Computed values

DFT-HSE06 predicts that AgGa3As2Se2 [P-4m2, #115] (+1.2% (110) biaxial strain) has a relative change in the (110) interplanar spacing of -1.275 %.
DFT-r2SCAN gives Cs4K2Rb2Se3S [Fmm2, #42] a formation energy from the elements of -1.25 eV per atom.
LAK gives Sc2O2Te [P-3m1, #164] (remark: doubtful: the gap is so narrow that the bands may be crossed or inverted) a computed smallest valence-to-conduction band gap at the same k-point of 1.013 eV.
DFT-PBEsol gives IrCoSi2 [Pmn21, #31] a volume per atom of 12.7 A^3/atom.
PBEsol0 gives CuPt-ordered InAlP2 [R3m, #160] (+2% uniaxial strain parallel to [0001]) a computed energy gap of 2.53 eV. As measured, Al0.5In0.5P (alloy, F-43m) has a smallest direct gap of 2.61 eV (film, 6e+17 carriers per cm³, p-type cladding layer in laser structure, photoreflectance).
DFT-r2SCAN predicts that Zr2PdAuCu2In2 [P-4m2, #115] (keeping the Zr2PdNiCu2In2 lattice) has a ρ(300 K) of 17.5 micro-ohm cm.
DFT-HSE06 predicts that Zr4C2SSe [P-6m2, #187] has a near-Fermi-level density of states (DOS, window half-width ≈ 0.2 eV) of 0.175 states/eV per atom, a GH of 121.4 GPa, a VRH Young's modulus of 294.3 GPa, a single-crystal elastic constant C11 of 307.1 GPa, a single-crystal elastic constant C12 of 87.71 GPa and a single-crystal elastic constant C13 of 103.4 GPa.
optB88-vdW gives CsRb2TaSe4 [I-42m, #121] an electron band mass of 0.85 m_0.
MACE-MPA-0 (machine-learned potential) predicts that Li2InGaSe4 [I-4, #82] has a volume per atom of 25.6 A^3/atom.
DFT-HSE06 gives W2Mo2Te5Se3 [Pm] a computed smallest valence-to-conduction band gap at the same k-point of 1.178 eV.
DFT-PBEsol predicts that K2NaCaF6 [Fm-3m, #225] (pressurized to 6 GPa) has a minimum optical phonon frequency ω_min at the Γ point (imaginary modes negative) of -108.7 cm⁻¹.
DFT-PBEsol predicts that Be4Se3O [P-43m, #215] has a volume per atom of 13.9 A^3/atom.
PBEsol+DMFT predicts that titanium trialuminide (TiAl3) [P-1, #2] has a computed energy gap of 0.00 eV. As measured, TiAl3 (phase not stated) has a band gap of 0 eV (metallic, no gap).
DFT-PBEsol gives CaTaNO2 [P4mm] a volume per atom of 13.0 A^3/atom.
LAK predicts that Si5GeSn4 [R3m] has a computed energy gap of 0.17 eV.
DFT (LDA) predicts that Li2MgTiSe4 [I-4, #82] has an electron band mass of 1.84 m_0.
DFT-r2SCAN predicts that rhodium aluminide (RhAl) [P42/mmc, #131] has a volume per atom of 14.0 A^3/atom.
DFT-r2SCAN predicts that 3R-copper indium oxide (+0.75% uniaxial strain parallel to [11-20]) has an elastic strain energy of 0.334 meV/atom and a σ (uniaxial, tension positive) of 1.044 GPa.
DFT-HSE06 predicts that YHf2Rh3 [P4/mmm, #123] has a computed energy gap of 0.00 eV.
SevenNet-0 (machine-learned potential) predicts that YAsO2F2 [P-4m2, #115] has a volume per atom of 13.1 A^3/atom.
TM gives Ag3CoAl4 [P4/mmm, #123] a near-Fermi-level density of states (DOS, window half-width ≈ 0.2 eV) of 0.315 states/eV per atom, a near-EF spin polarization of -2.33 % and a largest atomic spin magnetic moment of 0.726 μB.
AM05 predicts that Mg4PdAg [P4/mmm, #123] (remark: without LO-TO splitting) has a maximum zone-center phonon frequency (no LO-TO splitting) of 298 cm⁻¹.
DFT-HSE06 gives anatase-type zirconium(IV) oxide (+2.4% (110) biaxial strain) a computed energy gap of 5.55 eV. In experiments on unstrained ZrO2 (phase not stated), the band gap is 5.8 eV.
DFT-PBEsol gives Ir2CoNi [C2/m, #12] a computed energy gap of 0.00 eV.
PBEsol+DMFT gives NaRhSe2 [R3m, #160] a maximum long-time d-shell magnetic moment in the paramagnetic phase of 0.033 μB and a max. instantaneous d moment of 1.162 μB.
PET-OMAD-S (machine-learned potential) gives beta-tellurium(VI) oxide (pressurized to 6 GPa) a GH of 89.93 GPa, a VRH Young's modulus of 217.1 GPa, a single-crystal elastic constant C11 of 217.2 GPa, a single-crystal elastic constant C12 of 24.01 GPa, a single-crystal elastic constant C13 of 103.5 GPa and a single-crystal elastic constant C33 of 258.1 GPa.
DFT-r2SCAN predicts that NiCu2 [C2/m, #12] (keeping the PtCu2 lattice) (remark: doubtful: the average over energy may be far from the value at the Fermi level itself, and can even change the other way) has a near-Fermi-level density of states (DOS, window half-width ≈ 0.2 eV) of 0.868 states/eV per atom.
DFT-PBEsol predicts that SrZrP2O8 [C2/m, #12] (keeping the SrZrAs2O8 lattice) has a computed energy gap of 3.89 eV.
HSEsol gives CaGa3 [Pm-3m, #221] a volume per atom of 19.2 A^3/atom.
DFT-PBEsol predicts that rutile tin(IV) oxide has a θD^el of 516.4 K. Experimentally, it has a Debye temperature of 555 K (single crystal, from elastic constants, from ultrasonic elastic constants).
DFT-PBEsol predicts that ZrPtO4 [I41md, #109] has a single-crystal elastic constant C13 of 203.2 GPa, a single-crystal elastic constant C33 of 365.0 GPa, a single-crystal elastic constant C44 of 82.03 GPa, a VRH Poisson's ratio of 0.353, a longitudinal sound velocity vl (polycrystalline) of 6.317 km s⁻¹ and a polycrystalline transverse sound velocity of 3.012 km s⁻¹.
r2SCAN+SOC predicts that MgRhCuIn [Pmmm] has a volume per atom of 15.7 A^3/atom.